Calculated properties

Within r2SCAN+D4, C4N2Cl8 [P-1] is found to have an energy of formation of -0.1 eV per atom. V2SiO4 [Fd-3m] (element: V) was studied in PBEsol+U+V, where its mean U by linear response equals 6.19 eV, its mean V to the ligands by linear response equals 0.87 eV and its d share of the valence-band top by PBEsol+U+V equals 77 %. CH2NCl5 [P21/m] was studied in r2SCAN+D4, where its volume equals 20 Å³ per atom. Within r2SCAN+rVV10, CaLi4S3 [P-43m] is found to have a volume of 22 Å³ per atom. Within HSE06+D3, BiLaK2Te4 [P2/m] is found to have a net moment of 0.0 μB per atom. PdCl2 [I4/m] was studied in GGA-PBE, where its volume equals 32 Å³ per atom. In experiments on PdCl2 (Pnnm), the volume is 23.33 Å³/atom (diffraction). Ga4Pt4Y3 [Immm] was studied in GGA-PBE, where its bulk modulus equals 116 GPa. AlTlF4 [Cmc2_1] was studied in HSE, where its computed band gap equals 4.9 eV. BaHfN2 [P4/nmm] (gap: HSE06, wavelength: 450, thickness: 500) was studied in r2SCAN with independent particles and HSE06's gap, where its spread of the onset of absorption between polarisations equals 0.49 eV, its absorption coefficient at 450 nm equals 5.91 per μm, its limiting solar efficiency of a film 500 nm thick equals 15.3 % and its electronic permittivity by independent particles equals 6.19. stolzite (WPbO4) was studied in GGA-PBE, where its volume equals 16 Å³ per atom. Experimentally, it has a volume of 14.89 Å³/atom (diffraction). BaFeO3 [P63mc] was studied in r2SCAN+U, where its largest atomic moment equals 3.78 μB, its magnetisation equals 0.00 T and its lead of parallel spins over the best other order equals -21 meV per magnetic atom. Measurements on BaFeO3 (cubic perovskite, Pm-3m) find a saturation moment per atom of 0.7 μB (powder, in a saturating field, magnetisation). Pt5Y [P6/mmm] was studied in r²SCAN, where its density equals 16.33 g/cm³, its energy above competing phases equals -36 meV/atom, its cohesive energy equals 6.16 eV/atom and its states at Fermi level equals 0.66 per eV per atom. InYN2 [Pna2_1] was studied in r²SCAN, where its density equals 5.76 g/cm³, its energy above competing phases equals 121 meV/atom and its cohesive energy equals 4.93 eV/atom. LiOsWO6 [P42nm] was studied in r²SCAN, where its net moment equals 0.0 μB per atom. AlScLa2S6 [Pmc2_1] (no spin) was studied in GGA-PBE, where its density equals 4.30 g/cm³ and its cohesive energy equals 5.28 eV/atom. Lu2Ba3O6 [R-3c] was studied in r²SCAN, where its volume equals 17 Å³ per atom.